Calculated properties

Q: What does LDA give for a 2D slab of 3R-NbSe2 (1 layer)?
A: The work function is 5.78 eV.
When NbSe2 (P63/mmc) is measured, the work function is 5.9 eV.

Q: What does r2SCAN give for a (11-20)-oriented surface of CoPtSi4 (R-3m) (3.9 Å film)?
A: The work function is 4.80 eV.

Q: What does r2SCAN give for a (001)-oriented surface of α-SrSi2 (6.5 Å film)?
A: The work function is 3.39 eV.

Task: estimate the PBE result for a (010)-oriented surface of ordered Hf0.5Ti0.5Si (Pmn2_1) (13.3 Å film).
Answer: work function 2.84 eV

Q: What does PBEsol give for a (010)-oriented surface of Zr4CN3 (C2/m) (4.8 Å film)?
A: The work function is 3.49 eV.

Task: estimate the PBEsol result for a (10-11)-oriented surface of hexagonal GeSb2Te4 (7.5 Å film).
Answer: work function 4.94 eV

Task: estimate the LDA result for a (11-20)-oriented surface of NaFeO2 (R-3m) (4.3 Å film).
Answer: work function 3.61 eV

Q: What does PBEsol give for a (001)-oriented surface of AgZr2 (I4/mmm) (6.1 Å film)?
A: The work function is 3.84 eV.

Task: estimate the LDA result for a (11-20)-oriented surface of FePd (R-3m) (8.0 Å film).
Answer: work function 4.57 eV

Task: estimate the PBE result for a (010)-oriented surface of W2MoN3 (Cm) (7.2 Å film).
Answer: work function 4.49 eV

Task: estimate the PBE result for a (110)-oriented surface of WGeSi (I4mm) (7.0 Å film).
Answer: work function 4.36 eV

Q: What does r2SCAN give for a (10-10)-oriented surface of ZrTi2C3 (P-3m1) (5.5 Å film)?
A: The work function is 4.21 eV.

Task: estimate the LDA result for a (100)-oriented surface of rutile VO2 (P4_2/mnm) (9.1 Å film).
Answer: work function 6.14 eV
Measurements on VO2 (P21/c) find a work function of 4.81 eV.

Q: What does PBEsol give for a (110)-oriented surface of VAu4 (I4/m) (4.6 Å film)?
A: The work function is 5.01 eV.

Task: estimate the PBE result for the (110) surface of rock-salt TiN (Fm-3m) (7.5 Å film).
Answer: work function 3.05 eV
Experiment gives TiN (Fm-3m) a work function of 4.7 eV.

Task: estimate the PBEsol result for the (110) surface of NbAs (I41md) (3.6 Å film).
Answer: work function 4.35 eV

Q: What does PBEsol give for the (11-20) surface of δ-WN (P-6m2) (10.0 Å film)?
A: The work function is 4.53 eV.
When WN (phase not stated) is measured, the work function is 5 eV (capacitor top electrode material).

Task: estimate the PBE result for a (11-20) slab of MnSb (about 8 Å thick, with Ti for the outermost Mn).
Answer: work function 4.09 eV

Q: What does PBE give for a (100)-oriented surface of CoGa3 (P4_2/mnm) (9.4 Å film)?
A: The work function is 4.39 eV.

Task: estimate the PBE result for a (10-10)-oriented surface of La2Sn (P6_3/mmc) (14.7 Å film).
Answer: work function 3.17 eV

Q: What does WC give for a (110)-oriented surface of SrCu2Sb2 (P4/nmm) (9.0 Å film)?
A: The work function is 3.88 eV.

Q: What does PBE give for a (110) slab of NiAl (about 8 Å thick, with Si for the outermost Al)?
A: The work function is 4.80 eV.

Task: estimate the revPBE result for a (100)-oriented surface of RuIr (C2/m) (17.5 Å film).
Answer: work function 5.23 eV

Q: What does r²SCAN+rVV10 give for a (100)-oriented surface of TiSi (Cmmm) (7.2 Å film)?
A: The work function is 3.96 eV.

Q: What does PBEsol give for a neutral Co vacancy in a sheet of CoCrS2Br2 (36-atom cell) (remark: doubtful)?
A: The work function is 5.54 eV.

Task: estimate the LDA result for a (001)-oriented surface of B1 InP (5.5 Å film).
Answer: work function 5.28 eV
Experiment gives InP (zincblende, F-43m) a work function of 4.65 eV.

Q: What does PBEsol give for a (001) slab of W (about 14 Å thick, with Ti for the outermost W)?
A: The work function is 3.47 eV.

Task: estimate the PBE result for a neutral Se-on-Te antisite (site 3 of 3) in a sheet of Hf3SSe2Te3 (27-atom cell).
Answer: work function 4.75 eV

Task: estimate the PBEsol result for a (10-10)-oriented surface of Ni2In3 (P-3m1) (11.3 Å film).
Answer: work function 4.49 eV

Task: estimate the PBE+D3(BJ) result for a sheet of VSn2S3Se3 (Cm) (1 layer).
Answer: work function 5.47 eV

Q: What does LDA give for a (110)-oriented surface of B2 AlRu (Pm-3m) (10.5 Å film)?
A: The work function is 4.97 eV.

Q: What does PBEsol give for a (100)-oriented surface of RuB2 (Pmmn) (7.1 Å film)?
A: The work function is 4.98 eV.